Computed values

At the r²SCAN level, LuW (space group Pm-3m, #221) shows a net magnetic moment of 0.00 μB/atom. At the HSE06 level, bismuth tribromide (BiBr3) (space group P21/c, #14) shows a calculated least direct gap of 3.46 eV. According to r²SCAN+D4, 3R-WSe2 (space group R3m) has a formation energy of -0.61 eV/atom. In the lab, WSe2 (P63/mmc) shows a formation enthalpy of -190 kJ/mol (at 298 K). According to r²SCAN+rVV10, (H3O)KSO4 (space group P21/c, #14) has a volume of 10.8 Å³/atom. At the r²SCAN level, Pb2TeO5 (space group C2/c, #15) shows a density of 8.70 g/cm³ and a cohesive energy of 4.02 eV/atom. As measured, it has a density of 8.806 g/cm³ (ottoite, calculated from X-ray cell). According to HSE06, CuAu-ordered copper indium sulfide (space group P-4m2, #115) has a volume of 21.5 Å³/atom. Measurements on CuInS2 (I-42d) find a volume of 21.20 Å³/atom (diffraction). At the vdW-DF3-opt2 level, niobium(V) oxybromide (NbOBr3) (space group C2, #5) (spin-unpolarized) shows a volume of 28.1 Å³/atom. According to HSE06, KBiTe2 (space group R-3m, #166) has a net magnetic moment of 0.00 μB/atom. At the r²SCAN level, ThBe2C2 (space group P-3m1, #164) shows a density of 7.55 g/cm³, an energy above competing phases of 205 meV/atom and a cohesive energy of 5.88 eV/atom. According to r²SCAN+rVV10, Li3AgGe (space group P-6m2, #187) has a formation energy of -0.26 eV/atom. According to r²SCAN, K4CuO2Br2 (space group Ibam) has a largest atomic moment of 0.59 μB, a magnetisation of 0.00 T and a lead of parallel spins over the best other order of -8 meV per magnetic atom. At the HSE06 level, holmium sesquisulfide (Ho2S3) (space group R-3, #148) (remark: 4f levels left out) shows a calculated band gap of 3.17 eV. Experiment gives Ho2S3 (monoclinic, P21/m) a band gap of 2.58 eV.